SiC in C2 was studied in GFN1-xTB (tight binding), where its volume equals 11 Å³ per atom. As measured, SiC (R3m) has a volume of 10.33 Å³/atom (diffraction).

Within DFT-r2SCAN, the (010) face of PtCu₂ in No. 11 (4.1 Å film) is found to have a work function of 4.8 eV.